Cd2SCl2(0001) surface (P-3m1, #164)
functional: r2SCAN+rVV10
ionization energy: 7.13 eV

delafossite AgLuO2(01-12) surface (R-3m, #166)
functional: r2SCAN meta-GGA
ionization energy: 5.30 eV

SrCd2I6 (P-31m), (0001) surface
functional: r2SCAN+rVV10
ionization energy: 6.85 eV

2H β-CuSCN(11-20) surface
functional: r2SCAN+rVV10
ionization energy: 5.05 eV
expt.: CuSCN (beta-CuSCN, P63mc): ionisation energy = 5.72 eV (film, synchrotron photoelectron spectroscopy)